DFT results

According to SevenNet-0 (machine-learned potential), NbSi6C7 [R3m] (remark: without LO-TO splitting) has a highest Γ-point phonon frequency of 837 1/cm.

At the PBEsol level, Au2Pb [Fd-3m] (+1% biaxial strain in the (001) plane) (remark: without LO-TO splitting) shows a highest Γ-point phonon frequency of 181 1/cm.

At the rigid-ion Morse (force field) level, ZnSiO3 [C2/m] (remark: doubtful: it relaxed to a cell whose proportions differ from the given one's by over 8%; without LO-TO splitting) shows a highest Γ-point phonon frequency of 967 1/cm.

Experiment gives unstrained C (diamond, Fd-3m) a highest zone-centre phonon of 1332 cm⁻¹ (single crystal, T2g, Raman). At the PET-OMat-S+D3(BJ) (machine-learned potential) level, cubic diamond (C) (biaxial ε∥ = +1%, (110) plane) (remark: without LO-TO splitting) shows a highest Γ-point phonon frequency of 1256 1/cm.

At the PET-MAD-S 1.6+D3(BJ) (machine-learned potential) level, tetragonal Si2CGe [I-42d] (remark: without LO-TO splitting) shows a highest Γ-point phonon frequency of 680 1/cm.

At the rigid-ion Morse (force field) level, orthorhombic Ti2SrCaO6 [Amm2] (remark: doubtful; without LO-TO splitting) shows a highest Γ-point phonon frequency of 747 1/cm.

According to r2SCAN, a sheet of TaSe2 (+1.5% uniaxial strain along a shortest lattice vector) (remark: without LO-TO splitting) has a highest Γ-point phonon frequency of 257 1/cm.

According to GFN1-xTB (tight binding), trigonal AlIn3PAs3 [P3m1] (remark: without LO-TO splitting) has a highest Γ-point phonon frequency of 401 1/cm.

At the PBE level, tetragonal AlIrRuTi [P4mm] (-1.5% strain applied along the [001] axis) (remark: without LO-TO splitting) shows a highest Γ-point phonon frequency of 415 1/cm.

At the PBEsol level, Al2AsSb [P3m1] (-1% biaxial strain in the (0001) plane) (remark: without LO-TO splitting) shows a highest Γ-point phonon frequency of 359 1/cm.

At the rigid-ion Morse (force field) level, orthorhombic SnSc2O5 [Cmcm] (remark: without LO-TO splitting) shows a highest Γ-point phonon frequency of 860 1/cm.

According to r2SCAN+rVV10, trigonal TiS2 [P-3m1] (lattice fixed to that of TiSe2) (remark: without LO-TO splitting) has a highest Γ-point phonon frequency of 341 1/cm.

At the PBE+D3(BJ) level, SnPtS4 [P2/m] (at 2 GPa) (remark: without LO-TO splitting) shows a highest Γ-point phonon frequency of 340 1/cm.

At the PET-OMAD-S (machine-learned potential) level, ZrTiN2 [P4/mmm] (remark: without LO-TO splitting) shows a highest Γ-point phonon frequency of 578 1/cm.

At the PET-MAD-S 1.6 (machine-learned potential) level, PbZnSe2 [R-3m] (remark: without LO-TO splitting) shows a highest Γ-point phonon frequency of 172 1/cm.

According to MACE-MPA-0 (machine-learned potential), cubic Ga3BIn [Pm-3m] (remark: without LO-TO splitting) has a highest Γ-point phonon frequency of 344 1/cm.

At the PBE level, orthorhombic Ta2O5 [Cmmm] (initial space group Cmmm) (remark: without LO-TO splitting) shows a highest Γ-point phonon frequency of 827 1/cm.

As measured, unstrained InP (zinc blende (B3), F-43m) has a highest zone-centre phonon of 306.9 cm⁻¹ (confocal micro-Raman). At the PBE level, WZ InP (+4.5% strain applied along the [0001] axis) (remark: without LO-TO splitting) shows a highest Γ-point phonon frequency of 292 1/cm.

At the LDA level, tetragonal Cu2KBN2 [I4/mmm] (remark: without LO-TO splitting) shows a highest Γ-point phonon frequency of 1645 1/cm.

In the lab, unstrained HgSe (F-43m) shows a highest zone-centre phonon of 132 cm⁻¹ (far-infrared reflectivity). According to PBEsol, zinc-blende HgSe [F-43m] (-0.75% biaxial strain in the (001) plane) (remark: without LO-TO splitting) has a highest Γ-point phonon frequency of 129 1/cm.

As measured, BAs (zinc blende, F-43m) has a highest zone-centre phonon of 697.7 cm⁻¹ (single crystal, Raman spectroscopy). At the GFN1-xTB (tight binding) level, hexagonal BAs [P63/mmc] (remark: without LO-TO splitting) shows a highest Γ-point phonon frequency of 864 1/cm.

According to PBEsol, B2 CuY (lattice fixed to that of YZn) (remark: without LO-TO splitting) has a highest Γ-point phonon frequency of 124 1/cm.

According to PBE, Al2InN3 [Cmc21] (+3% biaxial strain in the (001) plane, other dimensions held) (remark: without LO-TO splitting) has a highest Γ-point phonon frequency of 643 1/cm.

At the PET-MAD-S 1.6 (machine-learned potential) level, InBN2 [P-4m2] (+1.5% uniaxial strain along [110], other dimensions held) (remark: without LO-TO splitting) shows a highest Γ-point phonon frequency of 890 1/cm.